Simulation summary

AgIn3P2Te2 (P-4m2), (001) face; r²SCAN+rVV10; valence band maximum below the vacuum level: 5.41 eV
half-Heusler LaPtBi (F-43m); PBEsol; volume: 27.0 Å^3/atom
Ba3Bi2Te2S4 (R-3m); r²SCAN+rVV10; bulk modulus B: 37 GPa
Hf2Ga (I4/mcm); r²SCAN+rVV10; modulus of rigidity: 75 GPa; Young modulus: 188 GPa
TaPd5 (C2/m), (001) face; r2SCAN; work function φ: 4.52 eV
ilmenite-type ZnSnO3 (R-3); an optimally tuned hybrid with spin-orbit coupling; theoretical VBM–CBM gap: 4.03 eV; vs experiment: band gap = 3.7 eV (powder, optical absorption)
Sc2Mo3Ge4 (Pnma); r2SCAN; magnetization M: 0.00 μ_B/atom
K6CdO4 (P63mc); HSE06; theoretical VBM–CBM gap: 3.10 eV